BaSeAs2O8 (C2/m) by SevenNet-0 (machine-learned potential) → shear modulus (Hill average) 13.83 GPa, Young's modulus (Hill average) 35.74 GPa, highest zone-centre vibration of the computed cell 854.6 cm⁻¹, Poisson's ratio (Hill average) 0.292, longitudinal speed of sound in a polycrystal 3.290 km/s, transverse speed of sound in a polycrystal 1.784 km/s
BaCaPtAl (R3m), K_Ba, sublattice concentration 1/7 by MS1 → density of states within about 0.4 eV of the Fermi level 0.825 states/eV per atom
H2Cd2O3, neutral H vacancy in a sheet, 28-atom cell, from the pure elements by MACE-MPA-0 (machine-learned potential) → defect formation energy 2.6 eV
NaAlP2S6 (Fdd2), neutral Vac_S (site 2 of 3), vs. pure elements, 40 atoms/cell by DFT (r2SCAN) → defect formation energy 1.6 eV
Rh3Ni4(1 0 1) surface (I4/mmm), 7.8 Å thin film by DFT (PBEsol) → surface energy 2.6 J/m²
Sc5MnCu4 (P4/mmm) by HISS → density of states within about 0.2 eV of the Fermi level 0.511 states/eV per atom, spin polarisation near the Fermi level 2.96 %, largest spin moment on one atom 4.392 μB
CsC (P31m) by DFT (PBEsol) → calculated widest gap near the Fermi level 2.862 eV, calculated gap between filled and empty levels 2.862 eV
CsCl-type iron monosilicide by r2SCAN-L (remark: doubtful: the average over energy may be far from the value at the Fermi level itself, and can even change the other way) → density of states within about 0.4 eV of the Fermi level 0.496 states/eV per atom
Ti2Cr2C3N(11-20) surface (R-3m), 4.4 Å thin film by DFT (r2SCAN) → surface energy 3.0 J/m²
Sr2AcYO4I2 (Amm2) by DFT (PBEsol) → elastic Debye temperature 186.1 K
Sb2SeTe2 (P-1), neutral Sb-on-Te antisite (site 1 of 3), 30-atom cell by r2SCAN+D3(BJ) → calculated widest gap near the Fermi level 0.350 eV, calculated gap between filled and empty levels 0.000 eV [observed: undoped Sb2SeTe2 (alloy, R-3m): band gap = 0.38 eV (4.2 K, infrared transmission)]
Sr2Au4ZnSi3 (C222), Al_Si (5-fold site), sublattice concentration 1/9 by DFT (PBEsol) → density of states within about 0.4 eV of the Fermi level 0.390 states/eV per atom
RhPt4 (R-3m), (10-11) surface, 9.5 Å film by DFT (r2SCAN) → density of states within about 0.2 eV of the Fermi level 1.744 states/eV per atom
ScZrN2(1 1 0) surface (P4/mmm), 11.3 Å thin film by r2SCAN+SOC → work function 2.0 eV
L12 CrNi3 (Pm-3m), Mo_Cr, sublattice concentration 1/8 by DFT (PBEsol) → density of states within about 0.4 eV of the Fermi level 1.141 states/eV per atom, spin polarisation near the Fermi level 64.61 %, net spin moment of the cell 16.83 μB, largest spin moment on one atom 2.189 μB
Mg2Al2S2Se3 (P-3m1) by r2SCAN+D3(BJ) → mean electron mass 0.39 electron masses
IrCo2Ni (I-4m2) by DFT (PBEsol) → density of states within about 0.4 eV of the Fermi level 1.484 states/eV per atom, spin polarisation near the Fermi level -14.51 %, largest spin moment on one atom 1.498 μB
YIrZn (P31m) by hybrid DFT (HSE06) → density of states within about 0.4 eV of the Fermi level 0.385 states/eV per atom
Ga2S2Te (I41md), Ge_S, sublattice concentration 1/16 by DFT (r2SCAN) → lattice constant c 10.41 Å, mean distance from the doped site to its 3 nearest neighbours 2.393 Å, change in volume per atom 2.792 %
BaZnSn (P63/mmc), Ga_Zn, sublattice concentration 1/8 by TM (remark: doubtful: it includes the strain energy of another functional's geometry) → substitution energy -0.3 eV
Fe3GaAl2 (P4/mmm) by DFT (r2SCAN) (remark: doubtful) → density of states within about 0.4 eV of the Fermi level 0.904 states/eV per atom, largest spin moment on one atom 1.889 μB
TiS (titanium monosulfide) (P63/mmc), (11-20) facet, 11.2 Å thin film by hybrid DFT (HSE06) → calculated band gap 0.0 eV
BaSr2CaSb2O (I4mm), (100) surface, 9.9 Å film by hybrid DFT (HSE06) → ionization potential 2.7 eV
MnIr3 (I4/mmm), neutral Vac_Ir (site 2 of 2), 32-atom simulation cell, Mn-rich chemical potentials by r2SCAN+rVV10 (remark: doubtful: it includes the strain energy of another functional's geometry) → defect formation energy 1.9 eV